{"formula": "tetragonal Cr2Mn3Al", "sg": "P4/mmm", "xc": "DFT-r2SCAN", "V/N [Å³/atom]": 11.2}
{"formula": "orthorhombic Cd8SeTe7", "sg": "Fmm2", "xc": "Stillinger-Weber (force field)", "V/N [Å³/atom]": 33.1}
{"formula": "cubic sodium tantalate", "sg": "Pm-3m", "xc": "B3LYP", "V/N [Å³/atom]": 12.5, "experimental value": "volume 12.15 Å³/atom (diffraction)"}
{"formula": "orthorhombic MnFe5Pd2", "sg": "Pmmm", "xc": "SevenNet-0 (machine-learned potential)", "remark": "doubtful: it relaxed to a cell whose proportions differ from the given one's by over 8%", "V/N [Å³/atom]": 12.9}
{"formula": "tetragonal BaZnO2 (barium zincate)", "sg": "P4/nmm", "xc": "PBEsol+D3(BJ)", "V/N [Å³/atom]": 14.5, "experimental value": "BaZnO2 (P3121): volume 16.84 Å³/atom (diffraction)"}
{"formula": "trigonal Sc6AsN5", "sg": "P31m", "xc": "DFT-HSE06", "V/N [Å³/atom]": 15.8}
{"formula": "tetragonal Mg3LaHf2", "sg": "P4/mmm", "xc": "DFT-PBEsol", "V/N [Å³/atom]": 23.2}
{"formula": "trigonal B5AlP5As", "sg": "P3m1", "case": "-1.5% [11-20] uniaxial strain", "xc": "PET-OMat-S (machine-learned potential)", "V/N [Å³/atom]": 13.2}
{"formula": "trigonal SrCu2GeS4", "sg": "P3_221", "case": "+4.5% [11-20] uniaxial strain", "xc": "DFT-r2SCAN", "V/N [Å³/atom]": 21.1, "experimental value": "unstrained SrCu2GeS4 (P32): volume 20.81 Å³/atom (diffraction)"}
{"formula": "monoclinic C4F12O5Sb2", "sg": "C2/c", "case": "under an applied pressure of 3 GPa", "xc": "vdW-DF3-opt1", "V/N [Å³/atom]": 11.8, "experimental value": "C4F12O5Sb2 (C2/c) at ambient pressure: volume 14.76 Å³/atom (diffraction)"}
{"formula": "InGeP", "sg": "P63mc", "case": "-3% biaxial strain in the (11-20) plane", "xc": "PET-OMAD-S (machine-learned potential)", "V/N [Å³/atom]": 20.6}
{"formula": "cubic Ti3Pb", "sg": "Pm-3m", "xc": "r2SCAN+rVV10", "V/N [Å³/atom]": 18.4}
{"formula": "monoclinic C20H18", "sg": "C2", "case": "+2.4% (001) biaxial strain", "xc": "HSE06+D3", "V/N [Å³/atom]": 9.1, "experimental value": "unstrained C20H18 (C2): volume 9.16 Å³/atom (130 K, diffraction)"}
{"formula": "cubic MoRu", "sg": "Pm-3m", "xc": "SCAN", "V/N [Å³/atom]": 14.7}
{"formula": "Mg2HgCdSe4", "sg": "P3", "xc": "DFT-PBEsol", "V/N [Å³/atom]": 27.4}
{"formula": "monoclinic Co2Pd2Ni3", "sg": "C2/m", "xc": "DFT-PBEsol", "V/N [Å³/atom]": 11.7}